First-principles data

| crystal | space group | case | functional | calculated VBM–CBM gap [eV] | measured |
|---|---|---|---|---|---|
| LaY5Sn3N2 | Imm2 | - | PBEsol | 0.00 | - |
| Al<sub>6</sub>Cu<sub>3</sub>Ir | - | slab cut parallel to the (11-20) plane, about 8 Å thick, with Ga for the outermost Al | WC | 0.00 | - |
| LaCu2GaSn | P4/nmm | (100) surface, 8.7 Å film | HSE06 | 0.00 | - |
| CrNaSe<sub>2</sub> | R3m | (11-20) slab, 9.3 Å film | HSE03 | 0.57 | - |
| ZnCdMgTe<sub>3</sub> | Imm2 | (010) slab, 6.7 Å film | r2SCAN | 2.17 | - |
| β-triberyllium dinitride | - | - | r2SCAN+D3(BJ)-ATM | 4.03 | Be3N2 (Ia-3): band gap = 3.8 eV (film, ellipsometry) |
| Au<sub>4</sub>Ti | I4/m | (101) slab, 6.7 Å film | HSE06 | 0.00 | - |
| K2PtCl6-type rubidium hexachlorohafnate | - | - | r2SCAN | 4.57 | - |
| Fe4Al3 | - | (001) film, about 10 Å thick ({100} on the underlying cubic axes), with Ga for the outermost Al | HSE06 | 0.00 | - |
| NiAgS<sub>2</sub> | P6<sub>3</sub>/mmc | (11-20) slab, 5.0 Å film | HSE06 | 0.00 | - |
| IrLa | P6<sub>3</sub>/mmc | (10-10) slab, 15.4 Å film | HSE06 | 0.00 | - |
| cubic double perovskite MoYBa<sub>2</sub>O<sub>6</sub> | - | (110) slab, 8.8 Å film | LDA | 0.00 | - |
| Mn<sub>2</sub>LaGeSi | I4mm | (100) slab, 4.0 Å film | HSE06 | 0.00 | - |
| Al<sub>2</sub>ZnNi<sub>2</sub> | P-3m1 | (0001) slab, 9.7 Å film | HSE06 | 0.00 | - |
| NiRh<sub>2</sub>Ge | Fm-3m | (110) slab, 8.3 Å film | HSE06 | 0.00 | - |
| Ca5Mg4Y | P4/mmm | (101) surface, 15.2 Å film | HSE06 | 0.00 | - |
| W3Mo | P4/nmm | (100) surface, 9.4 Å film | HSE06 | 0.00 | - |
| RhMo | P4/mmm | (110) slab, 7.7 Å film | PBEsol | 0.00 | bulk RhMo (phase not stated): band gap = 0 eV (a metal, no gap) |
| Ta4Co5 | - | (100) film, about 12 Å thick ({110} on the underlying cubic axes), with Ni for the outermost Co | PBEsol | 0.00 | - |
| Mo<sub>2</sub>NbTa | Cmm2 | - | BEEF-vdW | 0.00 | - |
| NiRhLaSi<sub>2</sub> | P4/nmm | (100) slab, 6.1 Å film | vdW-DF-cx | 0.00 | - |
| Mg5Pt3 | I4/mcm | (101) surface, 9.4 Å film | HSE06 | 0.00 | - |
| Ta4Ir5Zn | P4/mmm | (110) surface, 8.1 Å film | r2SCAN | 0.00 | - |
| BiIn<sub>2</sub>LaSe<sub>4</sub> | P2/m | - | HSE06 | 0.46 | - |
| VSc<sub>2</sub>AsO<sub>8</sub> | I-4m2 | - | B3LYP | 5.10 | - |
| Co<sub>6</sub>Fe<sub>6</sub>NiMn | Amm2 | - | r2SCAN | 0.00 | - |
| CoCuInSb | Pmn21 | - | HSE06 | 0.00 | - |
| ZnAuGe | F-43m | (110) slab, 8.6 Å film | PBEsol | 0.00 | - |
| rubidium hexaiodopalladate(IV) | Fm-3m | (111) slab, 19.1 Å film | HSE06 | 0.73 | - |
| Mg<sub>5</sub>CaSe<sub>6</sub> | C2/m | (010) slab, 17.6 Å film | HISS+SOC | 2.26 | - |
| In<sub>4</sub>Al<sub>2</sub>N<sub>4</sub>SbP | Cm | - | rSCAN | 0.00 | - |
| BiSbSeTe<sub>2</sub> | R3m | 2D sheet, 2 layers | rev-vdW-DF2 | 0.59 | - |